Calculated properties

Crystal  Symmetry  Case  Functional  Volume [Å³/atom]  expt.
La₂Au₄AgPb  R3̄m, rhombohedral  -  MACE-MPA-0 (machine-learned potential)  24.1  -
NbTaC₂  P4/mmm, tetragonal  -  PBE  11.2  -
CrNbTe4  P2/m  -  rev-vdW-DF2  26.1  -
silicon(IV) oxide  Pna2₁, orthorhombic  -  MACE-MPA-0 (machine-learned potential)  15.7  SiO2 (P3221): volume = 12.58 Å³/atom (298 K, diffraction)
hafnium(IV) oxide  P4₂/nmc, tetragonal  -3.6% (100) biaxial strain  PBEsol  10.3  unstrained HfO2 (P21/c): volume = 11.53 Å³/atom (diffraction)
Ni₃Sn₄  C2/m, monoclinic  -  r²SCAN+SOC  17.7  volume = 17.86 Å³/atom (diffraction)
Cd₃ZnSe₄  Cmmm, orthorhombic  -  PET-MAD-S 1.6 (machine-learned potential)  22.3  -
half-Heusler HfCoBi  -  -  PBEsol  19.1  -
Mg₃ZnSn₂O₈  R3̄m, rhombohedral  +1.6% uniaxial strain parallel to [0001]  PBEsol  11.4  -
Li₂TaNbO₆  R3, rhombohedral  +1.5% (112̄0) biaxial strain  PET-OMAD-S (machine-learned potential)  10.7  -
Fe₆Co  C2/m, monoclinic  -1.5% uniaxial strain parallel to [001]  PET-OMat-S (machine-learned potential)  11.4  -
TiPtSi₂  Pmmm, orthorhombic  -  PBE  14.5  -